titanium hafnium tantalum germanide (TiHfTaGe6) [P2] was studied in HSE, where its DOS near E_F (about ±0.4 eV) equals 0.253 states/eV per atom and its enthalpy of mixing ΔH_mix from the C222 end members TiTa2Ge6 and TiHf2Ge6 equals -5.152 meV/atom.
La6As2PSb3 [C2/m] was studied in r²SCAN, where its DOS near E_F (about ±0.4 eV) equals 0.128 states/eV per atom.
intermetallic VCu3Zn2 [P4/mmm] was studied in SCAN, where its DOS near E_F (about ±0.4 eV) equals 0.495 states/eV per atom.
SrAgBr6 [P-1] was studied in DFT-LDA, where its DOS near E_F (about ±0.4 eV) equals 0.394 states/eV per atom.
intermetallic Cd3Au3Ag2 [C2/m] was studied in MS-PBEl, where its DOS near E_F (about ±0.4 eV) equals 0.276 states/eV per atom.
Within vdW-DF3-opt2, intermetallic TaSn2 [I4/mcm] is found to have a DOS near E_F (about ±0.4 eV) of 0.576 states/eV per atom.
magnesium zinc telluride (MgZn5Te6) [P-31m] was studied in DFT-LDA, where its DOS near E_F (about ±0.4 eV) equals 0.326 states/eV per atom.
Within GGA-PBEsol, Pt2InF8 [C2/m] (+3% biaxial strain in the (010) plane) is found to have a DOS near E_F (about ±0.4 eV) of 0.248 states/eV per atom.
Within r²SCAN, ordered TaGe0.5Si1.5 [P4/nmm] (using the W2GeSi3 cell parameters) is found to have a DOS near E_F (about ±0.4 eV) of 0.254 states/eV per atom.
Within r²SCAN+rVV10, Ti6Nb3NiPd2 [Cmmm] (+3.38% shear strain between [100] and [001]) is found to have a DOS near E_F (about ±0.4 eV) of 0.980 states/eV per atom, a ΔE vs. the undeformed cell of 3.650 meV/atom and a τ_shear of 2.172 GPa.
Within r²SCAN, cobalt rhodium silicide (CoRhSi4) [I422] is found to have a DOS near E_F (about ±0.4 eV) of 0.323 states/eV per atom, a highest Γ-point phonon frequency of the simulation cell of 424.8 1/cm and an enthalpy of mixing ΔH_mix from the I4/mcm end members CoSi2 and RhSi2 of 45.72 meV/atom.
Within r²SCAN, tungsten molybdenum aluminum carbide (W3Mo3Al2C4) [P3m1] is found to have a DOS near E_F (about ±0.4 eV) of 0.727 states/eV per atom.
Within GGA-PBEsol, intermetallic MgZr2In [Fmmm] is found to have a DOS near E_F (about ±0.4 eV) of 0.884 states/eV per atom and a highest Γ-point phonon frequency of the simulation cell of 279.7 1/cm.
BaLaZn4 [P6/mmm] was studied in HSE, where its DOS near E_F (about ±0.4 eV) equals 0.675 states/eV per atom.
Within r²SCAN+D3(BJ), intermetallic TaV5 [C2/m] is found to have a DOS near E_F (about ±0.4 eV) of 1.507 states/eV per atom.
Within GGA-PBEsol, tantalum vanadium carbide (TaVC2) [P4/mmm] is found to have a DOS near E_F (about ±0.4 eV) of 0.493 states/eV per atom, a highest Γ-point phonon frequency of the simulation cell of 701.9 1/cm and an enthalpy of mixing ΔH_mix from the Fm-3m end members TaC and VC of 56.99 meV/atom.
intermetallic Ti3Mn2Ru [P4/mmm] was studied in GGA-PBEsol, where its DOS near E_F (about ±0.4 eV) equals 0.856 states/eV per atom, its spin polarization ratio near the Fermi energy equals -29.38 %, its highest Γ-point phonon frequency of the simulation cell equals 321.8 1/cm and its maximum local spin moment equals 0.728 μ_B.
Within GGA-PBEsol, MoN2RuTiV [C2] (remark: doubtful: it relaxed to a cell whose proportions differ from the given one's by over 8%) is found to have a DOS near E_F (about ±0.4 eV) of 0.658 states/eV per atom, a highest Γ-point phonon frequency of the simulation cell of 704.5 1/cm and an enthalpy of mixing ΔH_mix from the Imm2 end members Ti2MoRuN2 and V2MoRuN2 of -0.952 meV/atom.
Within r²SCAN, Al2As3GaInSb [Cm] is found to have a DOS near E_F (about ±0.4 eV) of 0.395 states/eV per atom, a G_VRH of 32.70 GPa, an aggregate Young's modulus Y (VRH) of 85.09 GPa, a highest Γ-point phonon frequency of the simulation cell of 268.7 1/cm, a Poisson's ratio (Voigt–Reuss–Hill average) of 0.301 and a longitudinal sound velocity v_l (polycrystalline) of 4.449 km s⁻¹.
intermetallic Ca5Mg [P4/mmm] was studied in HSEsol, where its DOS near E_F (about ±0.4 eV) equals 0.817 states/eV per atom.
Within vdW-DF-cx, intermetallic PtCu5 [P2/m] is found to have a DOS near E_F (about ±0.4 eV) of 0.322 states/eV per atom.
ordered Pd2Si0.25Ge0.75 [I4mm] was studied in HISS, where its DOS near E_F (about ±0.4 eV) equals 0.136 states/eV per atom and its enthalpy of mixing ΔH_mix from the P4/nmm end members Pd2Si and Pd2Ge equals 2.661 meV/atom.
Within r²SCAN+SOC, titanium niobium carbide (TiNb5C3) [P31m] is found to have a DOS near E_F (about ±0.4 eV) of 0.535 states/eV per atom.
AlB2-type manganese diboride was studied in MS2, where its DOS near E_F (about ±0.4 eV) equals 0.180 states/eV per atom and its maximum local spin moment equals 2.789 μ_B. In the lab, it shows an ordered moment of 2.6 μB (powder, for Mn, neutron diffraction).
intermetallic TaRh3 [R-3m] was studied in r²SCAN+SOC, where its DOS near E_F (about ±0.4 eV) equals 0.548 states/eV per atom.
intermetallic Au6ZnCu2 [P-1] was studied in DFT-LDA, where its DOS near E_F (about ±0.4 eV) equals 0.275 states/eV per atom.
Within GGA-PBEsol, In3Pd3Pt3Sc2Zr [Imm2] is found to have a DOS near E_F (about ±0.4 eV) of 0.515 states/eV per atom.
Hf2ZrTi3N6 [C2/m] (-0.8% uniaxial strain along [100]) was studied in GGA-PBEsol, where its DOS near E_F (about ±0.4 eV) equals 0.379 states/eV per atom, its ΔE vs. the undeformed cell equals 0.813 meV/atom and its uniaxial stress (+ tensile, − compressive) equals -3.156 GPa.
intermetallic Co4Ni3Pt3Cu2 [I4/mmm] was studied in optB88-vdW, where its DOS near E_F (about ±0.4 eV) equals 1.055 states/eV per atom, its spin polarization ratio near the Fermi energy equals -51.66 % and its maximum local spin moment equals 1.739 μ_B.
Within DFT-LDA, ZrAgAl [Amm2] is found to have a DOS near E_F (about ±0.4 eV) of 0.687 states/eV per atom.
intermetallic Ag4In [I4/m] was studied in r²SCAN, where its DOS near E_F (about ±0.4 eV) equals 0.269 states/eV per atom.
Within AM05, hafnium tantalum vanadium carbide (Hf2Ta3VC6) [P-3m1] is found to have a DOS near E_F (about ±0.4 eV) of 0.323 states/eV per atom.